Simulation summary

Compound  Symmetry  System  Method  Remark  Result  observed
β-brass (CuZn)  Pm-3m  treated as non-magnetic  r2SCAN+rVV10  -  ΔEf -0.1 eV atom⁻¹  CuZn (Pm-3m): formation enthalpy = -23 kJ/mol
Bi2Te3  R-3m  start: r²SCAN  GW (G0W0 from r2SCAN)  -  calculated band gap Eg 0.7 eV  band gap = 0.15 eV (300 K, optical absorption edge)
Ag16Al15AsTe8Se24  P1  (1-32) surface  r2SCAN meta-GGA  -  γ_surf 0.3 J m-2  -
Pb2Se4Si  P21/c  -  HSE06 hybrid DFT  -  calculated band gap Eg 2.4 eV  -
Ga15Ge4MoSb8Te4  P1  -  r2SCAN+rVV10  -  maximum local moment m_max 1.84 Bohr magnetons; saturation magnetization 0.00 T; energy change from FM to the most stable non-FM ordering -4 meV per magnetic atom  -
GaHfNi  P-62m  (10-11) surface plane, treated as non-magnetic  r2SCAN meta-GGA  -  work function Φ 3.7 eV  -
KHf2N3  Cmcm  -  r2SCAN meta-GGA  -  calculated band gap Eg 1.1 eV  -
filled skutterudite Co4Sb12Sn  -  -  r2SCAN+rVV10  -  ΔEf -0.1 eV atom⁻¹  -
Cu2MgIn2S5  C2221  Cu on Mg's site  the study of a defect (r2SCAN, against HSE06's band edges)  -  ΔHf of the defect at EF = E_VBM + Eg/2 in its most favorable growth limit 0.10 eV  -
Fe5Al2Si  I4/mmm  -  r2SCAN meta-GGA  the magnetic order is undecided  total magnetic moment per atom 0.0 Bohr magnetons per atom  -
PbSe48Si23  C2  (11-1) surface plane  r2SCAN+rVV10  -  γ_surf 0.1 J m-2  -
CdFe3Mg4O48P16  P-1  -  r2SCAN+U  the magnetic order is undecided  maximum local moment m_max 3.48 Bohr magnetons; saturation magnetization 0.05 T; energy change from FM to the most stable non-FM ordering -1 meV per magnetic atom  -